DFT results

Crystal; Space group; System; Method; Remark; Result; measured
Al₄Ca₂Si₅O₁₈; No. 66; -; r2SCAN meta-GGA; -; volume 14.4 Å³/atom; -
(103)-oriented Ti₆ON₂ surface; No. 136; -; r2SCAN meta-GGA; -; surface energy 2.54 J/m2; -
K2CdIn7; P-4m2; -; r2SCAN meta-GGA; -; bulk modulus 31 GPa; -
CaHf₄N₅ (calcium hafnium nitride); No. 87; -; r2SCAN meta-GGA; -; "shear modulus 175 GPa; Young's modulus 425 GPa"; -
CuGeAsS; No. 31; -; HSE06 hybrid DFT; -; calculated band gap 0.85 eV; -
LaInO (lanthanum indium oxide); No. 129; (101) face; r2SCAN meta-GGA; -; work function 2.74 eV; -
AlZnPS; No. 160; -; HSEsol; -; "electronic permittivity 6.24; lowest optical vibration at Γ 90 cm⁻¹; highest vibration at Γ, with the longitudinal shift 507 cm⁻¹"; -
Y₅MgTe₄ (yttrium magnesium telluride); No. 87; (110) face; r2SCAN+rVV10; -; work function 3.23 eV; -
SrPtIn; Pnma; -; r2SCAN+rVV10; -; net moment 0.00 μB/atom; -
KBa12Ag5; Immm; -; r2SCAN, with independent particles; -; "film's extinction coefficient k at 193 nm 0.90; film's refractive index n at 193 nm 0.74"; -
B1 PbTe; -; -; HSE06 hybrid DFT; -; calculated least direct gap 1.18 eV; smallest direct gap = 0.32 eV (rocksalt, 300 K)
Zn₄Al₂O₇ (zinc aluminum oxide); No. 194; -; r2SCAN meta-GGA; -; bulk modulus 179 GPa; -
Rb3CuTe2; R-3c; (12-32) surface; r2SCAN+rVV10; -; surface energy 0.27 J/m2; -
ZnMnO3; R-3; -; hybrid HSE06, quasi-harmonic to first order; -; "mean linear thermal expansion at 300 K by HSE06 8.2 10⁻⁶/K; mean linear thermal expansion from 300 to 1000 K by HSE06 9.8 10⁻⁶/K; mean Grüneisen parameter at 300 K by HSE06 1.41; thermal pressure coefficient at 300 K by HSE06 4.38 MPa/K"; -
InTa₃O₉ (indium tantalum oxide); No. 11; temperature: 300; HSE06 hybrid DFT; -; "lattice thermal conductivity in its best direction at 300 K by the Boltzmann equation in HSE06 3.53 W/(m K); mean lattice thermal conductivity with one isotope of each element at 300 K by the Boltzmann equation in HSE06 2.54 W/(m K); share of the heat-carrying phonons' scattering that is by four-phonon collisions at 300 K by the Boltzmann equation in HSE06 13.1 %; free path beyond which half of the heat is carried at 300 K by the Boltzmann equation in HSE06 4.2 nm; lattice thermal conductivity along a at 300 K by the Boltzmann equation in HSE06 2.21 W/(m K); lattice thermal conductivity along b at 300 K by the Boltzmann equation in HSE06 3.53 W/(m K)"; -
K₃NaFe₂O₈ (potassium sodium iron oxide); No. 164; -; r2SCAN+U+rVV10; -; volume 15.0 Å³/atom; -
PdIn2; Fm-3m; (331) surface; r2SCAN meta-GGA; -; surface energy 0.91 J/m2; -
ZrSrGe₂O₇; No. 5; -; r2SCAN meta-GGA; -; "shear modulus 52 GPa; Young's modulus 136 GPa"; -
delafossite-type CuNdO₂; -; -; DD-RSH-CAM; 4f levels left out; calculated band gap 4.76 eV; optical gap = 3.14 eV (powder)
Ni₂MnIrO₈ (nickel manganese iridium oxide); No. 65; -; r2SCAN meta-GGA; -; energy of formation -1.16 eV/atom; -
Ga₂LiNaSi₄O₁₂; No. 5; -; HSE06 hybrid DFT; -; net moment 0.00 μB/atom; -
tetragonal TiCaO₃; No. 140; -; MPB, on r2SCAN with the gap of HSE06; -; least pitch of two waveguides at 450 nm 587 nm; -
Zr4CuGe; I422; -; DFT (PBEsol); -; phonon-limited resistivity at 300 K 78.0 μΩ cm; -
Ti-Pd-Au compound Ti₂Pd₂Au; No. 63; -; r2SCAN meta-GGA; -; "density 10.56 g/cm³; energy above competing phases 22 meV/atom; cohesive energy 4.76 eV/atom; states at Fermi level 0.54 per eV per atom"; -
tetragonal Fe₂B; -; -; r2SCAN meta-GGA; -; "density 7.42 g/cm³; energy above competing phases -28 meV/atom; cohesive energy 5.41 eV/atom; states at Fermi level 0.51 per eV per atom"; density = 7.43 g/cm³
Y5Co19P12; P-62m; (11-20) surface; r2SCAN meta-GGA; -; surface energy 1.97 J/m2; -
HfNdSbO₆; No. 149; -; r2SCAN meta-GGA; -; "density 7.10 g/cm³; energy above competing phases 54 meV/atom"; -
CdBeSe₂ (cadmium beryllium selenide); No. 122; temperature: 300; Boltzmann equation in r2SCAN; -; "mean lattice thermal conductivity at 300 K by the Boltzmann equation in r2SCAN 7.11 W/(m K); lattice thermal conductivity in r2SCAN at 300 K in the worst direction 6.29 W/(m K); ratio of the lattice thermal conductivity in r2SCAN at 300 K in the best direction to that in the worst 1.19; mean width of the phonons, as a share of their frequency, in r2SCAN at 300 K 0.9 %; share of the lattice thermal conductivity that is tunnelling between modes at 300 K by the Boltzmann equation in r2SCAN 1.57 %"; -
AgHg2AlTe4; I-42m; -; r2SCAN+rVV10 with the gap of HSE06, with independent particles; -; "film's extinction coefficient k at 248 nm 1.74; film's refractive index n at 248 nm 2.61"; -
defect chalcopyrite In₂HgTe₄; -; wavelength: 670, thickness: 2500, diameter: 30, bias: 5, gap: HSE06, bands: semilocal, shift: 0.8; HSE06, with r2SCAN's spin-orbit correction and a shift set by hand; with an input set by hand; calculated band gap in the photodiode 1.84 eV; -
Nd₄SbTe₃; No. 65; -; r2SCAN+rVV10; 4f moments left out; net moment 0.00 μB/atom; -
Li₅Ni₃N₃ (lithium nickel nitride); No. 189; -; r2SCAN meta-GGA; -; volume 11.4 Å³/atom; -